Calculated properties

formula; symmetry; system; method; remark; ionisation energy [eV]; measured
3R-MoS₂; -; isolated sheet, 3 layers; PBEsol; doubtful; 5.4; MoS2 (2H monolayer, P63/mmc): ionisation energy = 6.02 eV (monolayer, UPS)
Mg1 O1(001) surface; -; 10.5 Å film; r2SCAN; -; 5.4; Mg1 O1 (Fm-3m): ionisation energy = 6.7 eV (MIES)
Ga4AlSb5; R3m; (11-20) surface, 8.8 Å film; PBE; -; 4.6; -
Ge1 S2 Se4 Sn2; -; isolated sheet; r2SCAN; doubtful; 6.1; -
wurtzite AlAs; P63mc; (11-20) surface, 10.0 Å film; RPBE+D3; -; 5.4; AlAs (F-43m): ionisation energy = 6 eV
tetragonal Bi1 F1 S2 Sr1; P4/nmm; isolated sheet, 2 layers; LDA; -; 5.4; -
trigonal F3 Li1 Na2(101̄0) surface; P3̄m1; 11.0 Å film; PBE; -; 6.7; -
Mg4ZnO5; Immm; (010) surface, 8.4 Å film; LDA; -; 5.2; -
trigonal Cd2 Se2 Sn1 Te1(112̄0) surface; P3m1; 4.2 Å film; PBE; -; 5.3; -
monoclinic Al2 As1 P1(010) surface; Cm; 9.9 Å film; PBE+D3; -; 5.3; -
ZrTiO4; P21212; (001) surface, 11.4 Å film; optB88-vdW; -; 4.8; -
SrCaBr4; R-3m; (11-20) surface, 5.2 Å film; PBE; -; 6.2; -
orthorhombic Ca1 Si1 Sr1(001) surface; Pnma; 18.0 Å film; HSE06@PBE; -; 2.7; -
baddeleyite-type TaNO(001) surface; -; 5.2 Å film; PBE0@PBE; -; 7.5; -
GaAl2P3; Imm2; (010) surface, 5.8 Å film; LDA; -; 5.6; -
orthorhombic MgGeN₂(100) surface; Pna2₁; 11.0 Å film; PW91; -; 4.6; -
AlN; Fm-3m; (001) surface, 8.1 Å film; rVV10; -; 4.9; AlN (P63mc): ionisation energy = 9.5 eV (air-exposed epitaxial film, unchanged after sputter and anneal, synchrotron ARUPS)
orthorhombic O5 Ta2(110) surface; Cmmm; 7.4 Å film; PBEsol; -; 6.7; -
monoclinic Cr1 Li2 O3(001) surface; C2/c; 9.3 Å film; PBE; -; 3.9; -
rhombohedral O1 Tl2; R3̄m; isolated sheet, 2 layers; PBEsol+D3(BJ); -; 4.6; -
rhombohedral C2 Hf1 Si1(112̄0) surface; R3m; 6.6 Å film; HSE06@PBE; -; 4.2; -
rhombohedral N2 Si1 Zn1(112̄0) surface; R3m; 4.6 Å film; PBE; -; 5.5; -
Ca1 Sb2 Zn2; -; slab cut parallel to the (101̄1) plane, about 14 Å thick, with Sn for the outermost Zn; PBE; -; 3.7; -
monoclinic Bi4 Ge1 Sn1 Te8; C2/m; isolated sheet, 1 layer; PBE0@PBE; -; 5.4; -
orthorhombic S2 Se1 Zn3(100) surface; Imm2; 7.7 Å film; PBE0@PBE; -; 7.1; -
trigonal C4 Ge1 Si3 Sn2(112̄0) surface; P3m1; 6.9 Å film; r2SCAN; -; 4.5; -
monoclinic As4 Ga3 In3 Sb2(010) surface; Cm; 12.8 Å film; PBEsol; -; 4.6; -
ferroelectric LiNbO3; R3c; (11-20) surface, 7.8 Å film; r2SCAN; -; 7.5; -
Ge2AsP; Cm; sheet, 1 layer; PBE+D3(BJ); doubtful; 5.3; -
chalcopyrite CuTlSe₂(110) surface; -; 4.1 Å film; PBE+D3(BJ); -; 4.9; -
Mg1 O4 Sn3; -; isolated sheet; PBEsol; doubtful; 5.4; -
trigonal Se1 Te1 W1; P3̄m1; isolated sheet, 1 layer; rev-vdW-DF2; doubtful; 5.5; -